Calculations on ZrNiIr (space group Imma) with r2SCAN meta-GGA yield a ρ of 12.43 g/cc, a decomposition energy ΔE_d (compound minus competing phases) of 42 meV atom⁻¹, an atomisation energy per atom of 6.49 eV atom⁻¹ and a DOS(E_F) of 1.05 per eV per atom.

Calculations on orthorhombic calcium titanium oxide with r2SCAN meta-GGA yield a bulk modulus B of 191 GPa. In the lab, it shows a bulk modulus of 171 GPa (high-pressure diffraction).

Calculations on Ruddlesden-Popper barium orthostannate with r2SCAN+rVV10 yield an E_form of -2.70 eV atom⁻¹.

Calculations on a (107) slab of Fe-Pd compound Fe₃Pd₈ (space group I4/mmm, No. 139) with r2SCAN meta-GGA yield an E_surf of 1.76 J m⁻².

With optB86b-vdW, we obtain for InAsSe (space group Pnma) an E_form of -0.29 eV atom⁻¹.

With r2SCAN meta-GGA, we obtain for double perovskite Ba₂CaIrO₆ a net spin moment of 0.00 μB per atom.

With r2SCAN meta-GGA, we obtain for strontium samarium oxide (SrSm₂O₄) (space group Fd-3m, No. 227) a V/N of 17.9 Å^3/atom.

Calculations on BaMgO₂ (barium magnesium oxide) (space group P3₁21, No. 152) with r2SCAN0 yield a net spin moment of 0.00 μB per atom.

With r2SCAN+rVV10, we obtain for magnesium metaborate (MgB₂O₄) (space group C2/c, No. 15) a ρ of 3.36 g/cc, a decomposition energy ΔE_d (compound minus competing phases) of 17 meV atom⁻¹ and an atomisation energy per atom of 6.47 eV atom⁻¹.

Calculations on SrY4GeTe5 (space group C2/m) (temperature: 300) with Boltzmann equation in PET-MAD, on a structure that the potential relaxed and DFT didn't yield a Tr(κ_L)/3 at 300 K (BTE, ML interatomic potential) of 3.17 W/mK, a κ_L along the highest-κ_L direction (BTE, MLIP, 300 K) of 4.22 W/mK, a κ_L along the lowest-κ direction at 300 K (MLIP, BTE) of 2.35 W/mK, a lattice thermal conductivity anisotropy ratio κ_max/κ_min at 300 K (BTE, machine-learned potential) of 1.80, an average isotopically pure lattice thermal conductivity at 300 K (BTE, machine-learning potential) of 3.22 W/mK and a MLIP-BTE average phonon linewidth normalized by frequency at 300 K of 1.79 %.

Calculations on Hf2AlN MAX phase (space group P63/mmc) with DFT (PBEsol) yield an E_form of -1.16 eV atom⁻¹.

Calculations on a (131) slab of YHg₂Te (yttrium mercury telluride) (space group Cmcm, No. 63) with r2SCAN+rVV10 yield a work function Φ of 3.57 eV.

With r2SCAN+rVV10, we obtain for CdIn3Sb3Te (space group R3m) a V/N of 34.8 Å^3/atom.

Calculations on PrScGe (praseodymium scandium germanide) (space group I4/mmm, No. 139) with r2SCAN meta-GGA yield a spectral bandwidth of optical hyperbolicity of 0.00 eV, a C* (CIE L*C*h) of 3, a L* colour parameter of 74, an a* (redness/greenness) of 3, a b* (yellowness/blueness) of 1 and a minimum principal-axis plasma energy ħω_p,min of 1.49 eV.

With r2SCAN, of the electrons alone, at long wavelengths, we obtain for GaAlN₂ (gallium aluminum nitride) (space group Pna2₁, No. 33) a double refraction of 0.040 and a refractive index (RI) of 2.180.

Calculations on Zr5N2 (space group R-3m) with r2SCAN meta-GGA yield a net spin moment of 0.16 μB per atom.

With Boltzmann equation in r2SCAN, we obtain for Cd₂SnSiAs₄ (space group I-4, No. 82) a ratio of coherence conductivity κ_c to total lattice thermal conductivity κ_L at 300 K (BTE with the r2SCAN functional) of 1.19 %, a max-to-min anisotropy ratio of the phonon thermal conductivity at 300 K from r²SCAN BTE calculations of 1.11, a lattice contribution to the thermal conductivity along the least conducting axis at 300 K, calculated by solving the BTE with the r²SCAN functional of 5.67 W/mK, a mean relative spectral width of the phonon modes at 300 K from Boltzmann transport theory at the r²SCAN level of 1.21 % and an orientationally averaged κ_lat at 300 K from r2SCAN of 6.09 W/mK.

With HSE06 hybrid DFT, we obtain for NbBO4 (space group I41/amd) a calculated band-gap energy of 4.30 eV.

Calculations on Cs₂AgYBr₆ (cesium silver yttrium bromide) (space group I4/m, No. 87) (temperature: 300) with Boltzmann equation in the hybrid HSE06 yield an average phonon linewidth-to-frequency ratio at 300 K from the Boltzmann transport equation with HSE06 of 32.84 %.

With r2SCAN meta-GGA, we obtain for the Ti-Zn-In compound Ti₆Zn₅In (space group Immm, No. 71) an E_form of -0.26 eV atom⁻¹.

With r2SCAN meta-GGA, we obtain for the (001) surface of Sr2AgIn3 (space group Cm) an E_surf of 0.55 J m⁻².

Calculations on the (10-11) surface of Ba3ZrRu2O9 (space group P63/mmc) with r2SCAN meta-GGA yield an E_surf of 1.26 J m⁻².

Calculations on a (001) slab of Pd₅Ge (palladium germanide) (space group C2/m, No. 12) with r2SCAN meta-GGA yield an E_surf of 1.51 J m⁻².

Calculations on YPd₃S₄ (yttrium palladium sulfide) (space group Pm-3n, No. 223) with r2SCAN meta-GGA yield a rigidity modulus of 29 GPa and a tensile modulus of 80 GPa.

With DFT (PBEsol), we obtain for the Hf-Co-In compound Hf₂CoIn (space group P4/mmm, No. 123) a bulk modulus B of 125 GPa.

Calculations on Li₂NiW₂O₈ (lithium nickel tungsten oxide) (space group P-1, No. 2) with r2SCAN+U yield a ρ of 7.04 g/cc and a decomposition energy ΔE_d (compound minus competing phases) of -9 meV atom⁻¹.

With r2SCAN meta-GGA, we obtain for MgCdZn₂Se₄ (magnesium cadmium zinc selenide) (space group I-42m, No. 121) a r2SCAN Boltzmann-transport lattice thermal conductivity κ_l along the best-conducting direction at 300 K of 7.62 W/mK and a lattice thermal conductivity enhancement on isotopic purification at 300 K (r2SCAN) of 3.4 %.

Calculations on Hf₂ZrN₄ (hafnium zirconium nitride) (space group Pnma, No. 62) with r2SCAN meta-GGA yield an E_form of -1.86 eV atom⁻¹.

With r2SCAN meta-GGA, we obtain for a (10-12) slab of Mn-Cu-Ga compound MnCuGa (space group P6₃/mmc, No. 194) an E_surf of 1.32 J m⁻².

Calculations on Y2O2Se (space group P-3m1) (temperature: 300, mass of: Se, mass: 32.1) with Boltzmann equation in the hybrid HSE06, with Se's mass set to 32.1 yield an average lattice thermal conductivity at 300 K from the Boltzmann transport equation (HSE06, mass of one element changed) of 13.46 W/mK, a largest principal value of the HSE06 BTE lattice thermal conductivity tensor at 300 K after mass substitution on one element of 14.76 W/mK, a lowest directional κ_L at 300 K from the HSE06 phonon Boltzmann transport equation with one element's mass modified of 10.85 W/mK, a ratio of maximum to minimum directional lattice thermal conductivity at 300 K from the Boltzmann transport equation with HSE06 and a modified atomic mass for one element of 1.36, an average κ_L without isotope scattering at 300 K (HSE06 BTE, one element's mass modified) of 13.57 W/mK and a mean frequency-normalised phonon broadening at 300 K from HSE06 Boltzmann transport with one element's atomic mass artificially changed of 1.26 %.

Calculations on LaCuAsO (space group P4/nmm, No. 129) with Boltzmann equation in r2SCAN (remark: without scattering by electrons; metallic, and in good metals electrons carry most of the heat; the lattice part leaves out scattering by electrons, so may be too high) yield a max-to-min anisotropy ratio of the phonon thermal conductivity at 300 K from r²SCAN BTE calculations of 3.71, a lattice contribution to the thermal conductivity along the least conducting axis at 300 K, calculated by solving the BTE with the r²SCAN functional of 1.37 W/mK and an orientation-averaged phonon thermal conductivity at 300 K from r²SCAN Boltzmann transport calculations of 3.85 W/mK.

Calculations on Ba4Zr3TiO12 (space group P4/mmm) with r2SCAN meta-GGA yield a rigidity modulus of 104 GPa and a tensile modulus of 258 GPa.